First-principles data

Task: estimate the GGA-PBEsol result for Hf2 K2 O5 [No. 52].
Answer: calculated min. direct gap 4.470 eV

Task: estimate the GGA-PBE result for Mn2 Se1 Te1 [No. 156] (remark: not the ground state; doubtful).
Answer: density of states within about 0.2 eV of the Fermi energy 0.282 states/eV per atom and degree of spin polarisation around E$_{F}$ -40.28 %

Task: estimate the revTPSS result for Li1 Se3 Ta1 [No. 167].
Answer: calculated electronic band gap 0.00 eV

Q: What does GGA-PBEsol give for YIn4N5 [Immm]?
A: The calculated electronic band gap is 0.00 eV.

Experiment gives unstrained SiO2 (P41212) a highest zone-centre phonon of 1196 cm⁻¹ (powder, infrared spectroscopy).
Task: estimate the Tersoff (force field) result for α-cristobalite SiO$_{2}$ [No. 92] (-2% strain applied along the [001] axis) (remark: without LO-TO splitting).
Answer: highest optical phonon frequency at Γ 1234 cm-1

In experiments on KBr (phase not stated), the band gap is 7.4 eV (from Wannier series limit, n=1 and 2 lines, optical exciton series).
Task: estimate the r2SCAN0 result for CsCl-type KBr.
Answer: calculated electronic band gap 6.50 eV

Q: What does PW91 give for Al1 Ga2 O6 Sc1 [No. 146]?
A: The electron effective mass is 0.34 m_e.

Task: estimate the DFT-LDA result for Li2O [Pn-3m].
Answer: harmonic average of the effective mass of holes over crystal directions 2.148 m_e

Measurements on VB2 (P6/mmm) find a volume of 7.82 Å³/atom (diffraction).
Q: What does revPBE give for AlB2-type VB2 [P6/mmm]?
A: The volume is 8.0 Å3/atom.

Task: estimate the r2SCAN+rVV10 result for ZnCdPb2O4 [I4mm].
Answer: electron effective mass 0.32 m_e

Task: estimate the r²SCAN result for Si4 Ta1 Ti1 [No. 22] (+2% biaxial strain parallel to (010)).
Answer: volume 14.7 Å3/atom

Q: What does PET-OMat-S (machine-learned potential) give for Pb2 Se1 Te1 [No. 166] (+1% (0001) biaxial strain, out-of-plane dimension fixed)?
A: The total energy per atom referenced to zero strain is 1.910 meV atom⁻¹ and the avg. in-plane stress (+ = tension) is 0.914 GPa.